The (001) surface of In2Se (space group Cmcm) (6.0 Å film) was studied in PET-OMat-S (machine-learned potential), where its surface energy per unit area equals 0.1 J m-2.
Within GAM, the HfZr₂(001) surface (space group Cmcm, No. 63) (film 7.6 angstroms in thickness) is found to have a near-Fermi-level density of states (DOS, window half-width ≈ 0.2 eV) of 1.853 states/eV per atom.
Within PBEsol, Ga4Al4ON7 (space group Cm) (close pair) (remark: doubtful) is found to have a pairwise interaction energy ΔE_int (positive = repulsive) of 0.249 eV.
Within HSE06, CoPtB2 (space group C2/m) is found to have a near-Fermi-level density of states (DOS, window half-width ≈ 0.4 eV) of 0.243 states/eV per atom.
Within SevenNet-l3i5 (machine-learned potential), Mg₄IrRh₃ (space group R3̄m, No. 166) is found to have a heat of formation of -0.4 eV atom⁻¹.
Within PET-MAD-S 1.6 (machine-learned potential), Ca₂Hf₂Ge₂O₉Cl (space group P1, No. 1) (dopants close together) (remark: doubtful: the cells may differ in a second way, such as a distortion that only some of them made, so their differences needn't come from the stated change) is found to have a pairwise interaction energy ΔE_int (positive = repulsive) of -0.361 eV.
A sheet of BSe (space group P-3m1) (3 layers) was studied in HSE06+D3, where its theoretical VBM–CBM gap equals 3.2 eV.
the ZrPd₂Si₂(010) surface (space group Cmc2₁, No. 36) (film 5.6 angstroms in thickness) was studied in r2SCAN, where its surface energy per unit area equals 1.9 J m-2.
Experiment gives CuInCr4S8 (F-43m) an ordered moment of 2.54 μB (A-site ordered spinel (breathing pyrochlore), for Cr, 2 K, powder neutron diffraction). A-site-ordered spinel CuInCr₄S₈ was studied in B3PW91, where its theoretical largest gap near EF equals 1.424 eV, its theoretical electronic gap between occupied and empty levels equals 1.424 eV and its highest spin moment of any atom equals 3.033 μB.
Within PBEsol, a Bi_Zn center in ZnN₆ (space group C2, No. 5) (1 of 6 replaced) is found to have a net magnetic moment of the simulation cell (spin only) of 1 μB and a highest spin moment of any atom of 0.213 μB.
Within PBEsol, a Pb_Sb center in Zr₅TaSb₂ (space group C2/c, No. 15) (1 of 8 replaced) is found to have a substitution energy E_sub of 1.2 eV.
Within HSE06, a P_O center in MoOCl₃ (molybdenum oxytrichloride) (space group C2, No. 5) (1 of 6 replaced) (remark: doubtful: it includes the strain energy of another functional's geometry) is found to have a substitution energy E_sub of 4.1 eV.
Within HSE12, MgH₄O₂At₂ (space group C2/m, No. 12) is found to have a theoretical largest gap near EF of 3.966 eV and a theoretical electronic gap between occupied and empty levels of 3.966 eV.
Au substituting for Ag in AgC4N3 (space group Ima2) (1 in 6) was studied in vdW-DF-cx (remark: doubtful: it includes the strain energy of another functional's geometry), where its substitution energy E_sub equals 0.7 eV.
Within HSE06, an Inᵢ× center in InGa₃Al₄N₈ (space group P1, No. 1) (32-atom host supercell) (remark: doubtful: a hybrid seldom loses a moment, so this one has probably kept a false state from its start) is found to have a theoretical largest gap near EF of 1.420 eV, a theoretical electronic gap between occupied and empty levels of 0.000 eV, a net magnetic moment of the simulation cell (spin only) of 0.000 μB and a highest spin moment of any atom of 0.000 μB.
Within PBEsol, the HgZn₂Se₂Te(112̄0) surface (space group P3m1, No. 156) (film 8.4 angstroms in thickness) is found to have an electron affinity χ of 4.2 eV.
Within TPSSh, chalcopyrite CdGeP2 (space group I-42d) is found to have a median optical transition energy E_med of 4.478 eV.
Within HSE06, the La₃V₂N₆(101) surface (space group I4/mmm, No. 139) (film 3.8 angstroms in thickness) is found to have a near-Fermi-level density of states (DOS, window half-width ≈ 0.2 eV) of 0.275 states/eV per atom.
An Ag_Ta× center in Ta₂AgAl₃ (space group P6₃/mmc, No. 194) (36-atom host supercell) was studied in r2SCAN, where its average outward displacement of the defect's nearest neighbors equals 0.036 Å and its maximum change in position of a host atom equals 0.080 Å.
Experimentally, SnTe (cubic, Fm-3m) has an electron affinity of 4.5 eV (298 K). A 2D form of SnTe (tin telluride) (space group Pnma, No. 62) (2 layers thick) was studied in vdW-DF2, where its electron affinity χ equals 3.9 eV.
Within MACE-MPA-0 (machine-learned potential), CaPd₂Au₄ (space group I4/mmm, No. 139) is found to have a cell volume per atom of 19 Å^3/atom.
the ZrTiPd(110) surface (space group P4/mmm, No. 123) (film 9.0 angstroms in thickness) was studied in r2SCAN, where its surface energy per unit area equals 1.9 J m-2.
Within PBEsol, a Ti_Nb center in TaNbW₂ (space group F4̄3m, No. 216) (1 of 8 replaced) is found to have a substitution energy E_sub of 0.1 eV.
Within v2-sregTM, a (001)-oriented surface of BaCrO₄ (barium chromate) (space group Cmcm, No. 63) (film 11.9 angstroms in thickness) is found to have an electron affinity χ of 4.3 eV.
A Pd_Au center in PtAuGa₂ (space group P3̄m1, No. 164) (1 of 9 replaced) was studied in r2SCAN, where its substitution energy E_sub equals -0.7 eV.
Within PBEsol, an O_C center (4-fold site) in Zr₂Al₂Si₂C₅ (space group R3̄m, No. 166) (1 of 15 replaced) is found to have a near-Fermi-level density of states (DOS, window half-width ≈ 0.4 eV) of 0.184 states/eV per atom.
Within r²SCAN+D3(BJ)-ATM, Ti₈Al₃ (space group C2/m, No. 12) is found to have a near-Fermi-level density of states (DOS, window half-width ≈ 0.4 eV) of 0.973 states/eV per atom.
Within HSE06, a Hᵢ× center in Ge₃C₂ (space group Imm2, No. 44) (30-atom supercell, Ge-rich conditions) (remark: doubtful: it includes the strain energy of another functional's geometry) is found to have a defect formation energy of 1.5 eV.
Within r2SCAN, a Re_Cd center in NaCl-type cadmium selenide (1 of 16 replaced) (remark: doubtful: the moment doesn't fit the electron count, so bands are partly filled on this k-mesh) is found to have a net magnetic moment of the simulation cell (spin only) of 2.454 μB and a highest spin moment of any atom of 1.840 μB.
When Sb2SeTe2 (R-3m) is measured, a = 4.178, c = 29.896 Å (rhombohedral tetradymite, 300 K, hexagonal setting, powder XRD). tetradymite-type Sb₂SeTe₂ (space group R3̄m, No. 166) was studied in rVV10, where its lattice parameter a equals 4.299 Å and its unit-cell parameter c equals 30.15 Å.
In2AlP3 (space group C222) was studied in optB88-vdW, where its theoretical largest gap near EF equals 1.449 eV and its theoretical electronic gap between occupied and empty levels equals 1.449 eV.
The (10-10) surface of Mg2ScPd2 (space group P-3m1) (11.7 Å film) was studied in PBEsol, where its near-Fermi-level density of states (DOS, window half-width ≈ 0.2 eV) equals 0.483 states/eV per atom.